Within PET-MAD-S 1.6+D3(BJ) (machine-learned potential), Cu₂ZnSiS₃Se [Cm] is found to have a mean atomic volume of 18.3 Å3/atom. Within HSE, Ga₂BAlN₃As [Pm] is found to have a mean atomic volume of 11.8 Å3/atom. Within HSE06+D3(BJ), HfSeTe [P3̄m1] is found to have a mean atomic volume of 25.9 Å3/atom. Within r2SCAN+D3(BJ), Pd₃TeSe₅ [R3] is found to have a mean atomic volume of 20.5 Å3/atom. TiSn2S5Se [P3m1] was studied in optB88-vdW, where its mean atomic volume equals 22.7 Å3/atom. Within PET-OMat-S (machine-learned potential), CsLaHgBr₆ [P312] (at 1 GPa) is found to have a mean atomic volume of 40.5 Å3/atom. wolframite-type ScTaO4 [P2/c] (-0.75% biaxial strain in the (010) plane) was studied in GGA-PBEsol, where its mean atomic volume equals 11.5 Å3/atom. MgY2Al [Fm-3m] was studied in CHGNet 0.3.0 (machine-learned potential), where its mean atomic volume equals 25.5 Å3/atom. Measurements on unstrained TiIr3 (Pm-3m) find a volume of 14.21 Å³/atom (diffraction). Within GGA-PBEsol, L12 TiIr₃ (-2% biaxial strain in the (111) plane) is found to have a mean atomic volume of 13.6 Å3/atom. AuO [P4₂/mmc] was studied in BEEF-vdW, where its mean atomic volume equals 16.0 Å3/atom. Within PET-MAD-S 1.6 (machine-learned potential), dimagnesium tricarbide (Mg₂C₃) [C2/m] (+3% biaxial strain in the (100) plane) is found to have a mean atomic volume of 11.2 Å3/atom. Within GGA-PBEsol, Sr2Cr3As2O2 [I-4m2] is found to have a mean atomic volume of 16.0 Å3/atom. Within vdW-DF-cx, ordered K₀.₅Rb₀.₅F₂ [Cmmm] is found to have a mean atomic volume of 17.7 Å3/atom. Within DFT-LDA, CuAl₃As₂Se₂ [P4̄m2] is found to have a mean atomic volume of 21.6 Å3/atom. When MgMoTeO6 (P21212) is measured, the volume is 13.12 Å³/atom (296 K, diffraction). Within HSEsol, magnesium tellurite molybdate (MgMoTeO₆) [P312] is found to have a mean atomic volume of 11.6 Å3/atom. LuHI [R-3m] was studied in r2SCAN+D3(BJ), where its mean atomic volume equals 21.6 Å3/atom. In₂SiS [R3̄m] was studied in DFT-LDA, where its mean atomic volume equals 20.9 Å3/atom. Within PET-OMAD-S (machine-learned potential), ordered SrS₀.₂₅Se₀.₇₅ [P4/mmm] is found to have a mean atomic volume of 29.0 Å3/atom. CaSn₂S₃ [I4/mmm] was studied in MN15, where its mean atomic volume equals 24.5 Å3/atom. Zr₂AuCu [P4/mmm] was studied in DFT-LDA, where its mean atomic volume equals 17.6 Å3/atom. Cd₂Hg₃S₃Se₂ [Imm2] was studied in HSE12s, where its mean atomic volume equals 27.0 Å3/atom. Within r2SCAN+D3(BJ), Sc₂InGaO₆ [P3̄m1] (at 1.5 GPa) is found to have a mean atomic volume of 12.0 Å3/atom. NiPt2Au9 [C2/m] (+3% biaxial strain in the (001) plane) was studied in GGA-PBEsol, where its mean atomic volume equals 16.5 Å3/atom. Within r2SCAN+rVV10, MoOBr₄ [P1] is found to have a mean atomic volume of 25.9 Å3/atom.